compound & symmetry & case & functional & theoretical band gap [eV] & measured \\
\hline
Zn$_2$Cd$_2$S$_3$Te & R3m, rhombohedral & - & SOGGA & 0.0 & - \\
CaNa$_2$GeCl$_6$ & R3, rhombohedral & -2.25% biaxial strain in the (0001) plane & DD-PBE0 & 6.2 & - \\
MoP (molybdenum phosphide) & P-6m2, hexagonal & +0.5% biaxial strain in the (0001) plane & WC & 0.0 & unstrained MoP (P-6m2): band gap = 0 eV (a metal, no gap) \\
Ag-Cu-Sn compound Ag$_2$CuSn & P4/mmm, tetragonal & on the lattice of Pd2CuSn & r2SCAN+SOC & 0.0 & - \\
V2CuC & R3m & on the lattice of V2RhC & GGA-PBEsol & 0.0 & - \\
In$_4$AsPSb$_2$ & I-4, tetragonal & -1% uniaxial strain along [001] & HSE06 & 0.5 & - \\
CdZnPb$_2$As$_4$ (cadmium zinc lead arsenide) & I-4, tetragonal & - & HSE06 & 0.0 & - \\
tetragonal Fe2B & I4/mcm & - & SOGGA & 0.0 & band gap = 0 eV (a metal, no gap) \\
Ti-Hf compound Ti$_3$Hf & Amm2, orthorhombic & - & OFR2 & 0.0 & - \\
PbCd$_4$S$_4$Se & R3m, rhombohedral & - & r2SCAN0+SOC & 2.6 & - \\
PdF$_4$ (palladium fluoride) & I4$_1$md, tetragonal & - & r2SCAN+SOC & 1.3 & - \\
Ga$_3$AlP$_2$Sb$_2$ & C2, monoclinic & -3% biaxial strain in the (100) plane, other dimensions held & GGA-PBEsol & 1.0 & - \\